First-principles data

PBEsol run on orthorhombic RbPbI2Br (Pmmm), at 1.5 GPa finished: cell volume per atom = 39.8 A^3/atom
CHGNet 0.3.0+D3(BJ) (machine-learned potential) run on tetragonal ordered Ba0.5Ca0.5TiO3 (P4/mmm), +1.5% biaxial strain in the (001) plane finished: cell volume per atom = 12.4 A^3/atom
r2SCAN+D3(BJ) run on monoclinic As4SeO (Pc), at 3 GPa finished: cell volume per atom = 18.9 A^3/atom
PBE run on trigonal RuCoNiGe6 (P3m1) finished: cell volume per atom = 16.2 A^3/atom
rev-vdW-DF2 run on monoclinic Ge2InSbTe5 (Cm) finished: cell volume per atom = 31.5 A^3/atom
PBEsol run on rhombohedral ordered Hf0.4Zr0.6N (R-3m), +1.2% uniaxial strain along [1-100] finished: cell volume per atom = 11.7 A^3/atom
PET-OMat-S (machine-learned potential) run on rock-salt NaBr (Fm-3m), +3% biaxial strain in the (001) plane finished: cell volume per atom = 28.8 A^3/atom [measured: unstrained NaBr (Fm-3m): volume = 26.65 Å³/atom (305 K, diffraction)]
PBEsol run on rhombohedral ordered Al0.5In0.5GaS3 (R3), +2.4% biaxial strain in the (0001) plane finished: cell volume per atom = 19.3 A^3/atom
PBE+SOC run on hexagonal lithium niobite (P6_3/mmc), at 3 GPa finished: cell volume per atom = 9.5 A^3/atom [measured: LiNbO2 (P63/mmc) at ambient pressure: volume = 9.66 Å³/atom (diffraction)]
PBE run on tetragonal GeScSbTe4 (I-4m2), +1.5% uniaxial strain along [001] finished: cell volume per atom = 31.6 A^3/atom
PET-MAD-S 1.6+D3(BJ) (machine-learned potential) run on monoclinic selenium disulfide (C2), +2% biaxial strain in the (010) plane (remark: doubtful: it relaxed to a cell whose proportions differ from the given one's by over 8%) finished: cell volume per atom = 26.8 A^3/atom
GFN1-xTB (tight binding) run on rhombohedral ordered GaAs0.8Sb0.2 (R3m), -2% biaxial strain in the (10-10) plane finished: cell volume per atom = 24.5 A^3/atom